Computed values

GaAl2N2P (space group P21), +1% uniaxial strain along [100]
functional: HSE06@PBE
calculated VBM–CBM gap: 3.57 eV

BaHg2SnSe4 (space group I222, No. 23)
functional: HSE06@PBE
remark: doubtful: the step to a band edge, which was taken from another method's bands, may not hold here
calculated VBM–CBM gap: 0.50 eV

ZrOs2 (space group P63/mmc, No. 194), pressure: 4.5 GPa
functional: r2SCAN
calculated VBM–CBM gap: 0.00 eV
experimental value: ZrOs2 (C14, P63/mmc) at ambient pressure: band gap 0 eV (a metal, no gap)

Sr4Cl5F3 (space group P-43m, No. 215)
functional: LDA
calculated VBM–CBM gap: 4.76 eV

ordered WS1.5Se0.5 (space group P2/m, No. 10)
functional: HSE06
calculated VBM–CBM gap: 1.35 eV

InGaAlP3 (space group P3m1)
functional: GW (G₀W₀@PBE)
calculated VBM–CBM gap: 1.83 eV

LiZrTa (space group P63/mmc, No. 194)
functional: r2SCAN
calculated VBM–CBM gap: 0.00 eV

2H-CuInO2 (space group P63/mmc), +1.6% biaxial strain in the (11-20) plane
functional: LDA
remark: doubtful: the gap is so narrow that the bands may be crossed or inverted
calculated VBM–CBM gap: 0.08 eV

Al2SeS (space group P-6m2)
functional: GW (G₀W₀@PBEsol)
calculated VBM–CBM gap: 2.15 eV

ZrS2, sheet, +3% biaxial strain in its plane
functional: WC
calculated VBM–CBM gap: 0.78 eV

InAlO3 (space group R3c, No. 161), (0001) in-plane biaxial strain of +2%
functional: HSE06@PBE
calculated VBM–CBM gap: 3.79 eV

Cr3Fe3Ge2 (space group Amm2, No. 38), +4.5% shear deformation between [100] and [010]
functional: PBEsol
calculated VBM–CBM gap: 0.00 eV

14H-silicon carbide
functional: PBE+D2
calculated VBM–CBM gap: 1.82 eV
experimental value: SiC (4H, P63mc): band gap 3.2 eV (scanning tunnelling spectroscopy)

RbAgI2 (space group P-3m1), at 4 GPa
functional: PBEsol
calculated VBM–CBM gap: 2.30 eV

InGa3Al2N6 (space group Cm, No. 8), (001) in-plane biaxial strain of +1.5%
functional: PBE
calculated VBM–CBM gap: 1.99 eV

Sr2ZrTiO6 (space group I4/m)
functional: HSE06
calculated VBM–CBM gap: 4.11 eV

BaLaFe2O6 (space group R32, No. 155)
functional: PBE
calculated VBM–CBM gap: 0.00 eV

ordered Ba0.2Sr0.8 (space group R-3m, No. 166)
functional: r2SCAN
calculated VBM–CBM gap: 0.00 eV

ordered Rb0.5K0.5Au (space group Fm-3m, No. 225)
functional: optB88-vdW
calculated VBM–CBM gap: 0.00 eV

BaSrZr2O6 (space group Amm2, No. 38), (001) in-plane biaxial strain of +3.6%
functional: LDA
calculated VBM–CBM gap: 2.77 eV

ScGaAl2N4 (space group P-42m, No. 111)
functional: HSEsol
calculated VBM–CBM gap: 4.29 eV

titanium orthosilicate (space group Cmmm, No. 65)
functional: PBE
calculated VBM–CBM gap: 1.12 eV

ordered Hf0.25Zr0.75O2 (space group Pm, No. 6)
functional: HSE06@PBE
calculated VBM–CBM gap: 6.21 eV

RbCl (space group Pm-3m), +2.4% biaxial strain in the (110) plane
functional: HSE06@PBE
calculated VBM–CBM gap: 6.26 eV
experimental value: unstrained RbCl (NaCl type, Fm-3m): band gap 8.2 eV

InGaSeTe (space group Cm), -0.5% biaxial strain in the (100) plane
functional: MS2
calculated VBM–CBM gap: 0.00 eV

Cs3LuBr6 (space group Fm-3m, No. 225), pressure: 1 GPa
functional: PBE0@PBE
calculated VBM–CBM gap: 6.10 eV

Mn3Co2Ni (space group P4/mmm)
functional: r2SCAN
calculated VBM–CBM gap: 0.00 eV

Mg2CdZnO4 (space group Pm, No. 6), (001) in-plane biaxial strain of +0.8%
functional: r2SCAN
calculated VBM–CBM gap: 1.72 eV

BaCaTi2O6 (space group P4mm, No. 99)
functional: MS2
calculated VBM–CBM gap: 2.05 eV

Ba2SnTiO6 (space group P4mm, No. 99), +1.5% shear deformation between [001] and [100]
functional: GLLB-SC
calculated VBM–CBM gap: 4.65 eV

Mg2Cd3SeTe4 (space group Cm, No. 8), uniaxial [010] strain of +3%, laterally clamped
functional: PBE0@PBE
calculated VBM–CBM gap: 2.40 eV

ZnSnO2 (space group P4mm, No. 99)
functional: LDA
calculated VBM–CBM gap: 1.47 eV